According to rVV10, C8H14O4 (space group P1) (+0.5% biaxial strain in the (010) plane) has an energy relative to the unstrained structure of 0.011 meV atom⁻¹ and an avg. in-plane stress (+ = tension) of 0.086 GPa.

According to PBEsol, PdSc2Sb3 (space group No. 115) (+0.75% isotropic strain within the (001) plane) has a volume of 22.1 Å3/atom.

When C20H14F4O4 (P-1) at ambient pressure is measured, the volume is 10.13 Å³/atom (203 K, diffraction). At the CHGNet 0.3.0+D3(BJ) (machine-learned potential) level, C20H14F4O4 (space group No. 2) (P = 1 GPa) shows a volume of 8.9 Å3/atom.

At the rev-vdW-DF2 level, Zn2In2O5 (space group No. 164) (in the Sc2Zn2O5 lattice) shows a hole eff. mass (directional harmonic avg.) of 1.615 m_0, a VRH shear modulus G of 37.31 GPa, a Young's modulus E in the Hill approximation of 100.9 GPa, an elastic stiffness c11 of 249.1 GPa and an elastic stiffness c12 of 150.1 GPa.

At the HISS level, TaWMo4CuIr (space group Pmm2) (+1% biaxial strain in the (010) plane) shows a calculated Eg of 0.00 eV.

At the PBEsol level, TiPbP2O8 (space group No. 12) (in the CaTiP2O8 lattice) shows a calculated Eg of 2.28 eV.

According to HSEsol, K3Na2Br5 (space group I4/mmm) has a calculated Eg of 5.15 eV.

At the HSE12 level, AlCo2Mn (space group No. 225) shows a calculated Eg of 0.00 eV.